trigonal RuCoNiSi6 (P3m1) (+3% biaxial strain in the (0001) plane) was studied in DFT (PBEsol), where its mean atomic volume equals 13.9 A^3/atom.

monoclinic ordered Ge0.25Si0.75O2 (C2/m) was studied in PET-OMAD-S+D3(BJ) (machine-learned potential), where its mean atomic volume equals 8.1 A^3/atom.

Within rev-vdW-DF2, rhombohedral ordered Si3.5Ge0.5C3 (R3m) (at 4 GPa) is found to have a mean atomic volume of 11.7 A^3/atom.

Within r2SCAN meta-GGA, In4V2O7 (P-3m1) is found to have a mean atomic volume of 17.4 A^3/atom.

trigonal ZrRuN2 (P-3m1) was studied in SevenNet-l3i5 (machine-learned potential), where its mean atomic volume equals 11.7 A^3/atom.

Within optB88-vdW, trigonal Cd3HgZn2Te6 (P3m1) is found to have a mean atomic volume of 34.2 A^3/atom.

Within PET-OMat-S (machine-learned potential), α-germanium telluride (-1.5% biaxial strain in the (0001) plane) is found to have a mean atomic volume of 28.1 A^3/atom. When unstrained GeTe (Fm-3m) is measured, the volume is 27.27 Å³/atom (diffraction).

Within DFT (PBEsol), Ru2Si (P63/mmc) (at 16 GPa) is found to have a mean atomic volume of 12.3 A^3/atom.

cubic Li2InPb (Fm-3m) was studied in DFT (PBEsol), where its mean atomic volume equals 20.1 A^3/atom.

Within DFT-LDA, rhombohedral BiRuO3 (R3c) (-1.6% biaxial strain in the (0001) plane) is found to have a mean atomic volume of 11.5 A^3/atom.

Within MACE-MPA-0 (machine-learned potential), hexagonal cadmium selenide (+3% uniaxial strain along [0001]) is found to have a mean atomic volume of 30.7 A^3/atom. Experiment gives unstrained CdSe (P63mc) a volume of 28.05 Å³/atom (diffraction).

tetragonal NbCo2Al (P4/mmm) was studied in MACE-MPA-0 (machine-learned potential), where its mean atomic volume equals 13.0 A^3/atom.

Within SevenNet-l3i5 (machine-learned potential), RbW2O6 (Fm-3m) (+3% biaxial strain in the (001) plane) is found to have a mean atomic volume of 14.4 A^3/atom.

tetragonal PbSiC2 (P-4m2) was studied in DFT (PBEsol), where its mean atomic volume equals 13.7 A^3/atom.

Within DFT (PBE), monoclinic CuZr (Cm) is found to have a mean atomic volume of 17.6 A^3/atom.

Within r2SCAN meta-GGA, monoclinic HgZn3S3Te (Cm) is found to have a mean atomic volume of 23.1 A^3/atom.

Within PET-OMAD-S (machine-learned potential), Hf7V (P-6m2) is found to have a mean atomic volume of 20.7 A^3/atom.

monoclinic GeO2 (germanium dioxide) (C2/c) was studied in DFT (PBE), where its mean atomic volume equals 16.6 A^3/atom. When GeO2 (P42/mnm) is measured, the volume is 9.23 Å³/atom (diffraction).

Within DFT (PBEsol), monoclinic FeCo2NiB4 (Pm) (+1% uniaxial strain along [010]) is found to have a mean atomic volume of 7.6 A^3/atom.

dolomite-type SrB2SnO6 (R-3) was studied in DFT (PBE), where its mean atomic volume equals 12.3 A^3/atom. In the lab, it shows a volume of 11.82 Å³/atom (diffraction).

Within DFT (PBE), tetragonal CoPtNi2Al4 (I4/mmm) (-1% biaxial strain in the (001) plane) is found to have a mean atomic volume of 12.7 A^3/atom.

Within SevenNet-0 (machine-learned potential), tetragonal ordered Mg0.2Zn0.8O (I-4m2) (-1.5% biaxial strain in the (100) plane) is found to have a mean atomic volume of 12.2 A^3/atom.

Within DFT-LDA, 24R-silicon carbide (R3m) is found to have a mean atomic volume of 10.2 A^3/atom. Experimentally, SiC (R3m) has a volume of 10.37 Å³/atom (24-layer polytype, diffraction).

cubic AlInGa6Sb8 (F-43m) (at 1.5 GPa) was studied in r2SCAN meta-GGA, where its mean atomic volume equals 28.9 A^3/atom.

MgCd3S4 (R3m) was studied in MACE-MPA-0 (machine-learned potential), where its mean atomic volume equals 25.5 A^3/atom.

Within revPBE+D3(BJ), rhombohedral Bi2Te3 (bismuth telluride) (R-3m) is found to have a mean atomic volume of 33.0 A^3/atom. When it is measured, the volume is 33.95 Å³/atom (diffraction).

cubic ZnTe (zinc telluride) (F-43m) (+0.75% biaxial strain in the (001) plane) was studied in PBE+D3, where its mean atomic volume equals 29.4 A^3/atom. Experiment gives unstrained ZnTe (F-43m) a volume of 28.22 Å³/atom (diffraction).

Within PBE+D3, orthorhombic Cd2ZnSTe2 (Imm2) is found to have a mean atomic volume of 29.4 A^3/atom.

triclinic H2ZnSO5 (P-1) (-3.6% biaxial strain in the (100) plane) was studied in DFT (PBEsol), where its mean atomic volume equals 9.3 A^3/atom. In experiments on unstrained H2ZnSO5 (C2/c), the volume is 9.83 Å³/atom (diffraction).

Within PET-MAD-S 1.6 (machine-learned potential), trigonal Y2CdSe4 (P3m1) (at 1.5 GPa) is found to have a mean atomic volume of 32.7 A^3/atom.

Within MACE-MPA-0 (machine-learned potential), orthorhombic In4PAs2Sb (Amm2) (-1.6% uniaxial strain along [010]) is found to have a mean atomic volume of 30.2 A^3/atom.

rhombohedral PdNi (R-3m) (-0.75% biaxial strain in the (0001) plane) was studied in DFT (PBEsol), where its mean atomic volume equals 12.6 A^3/atom.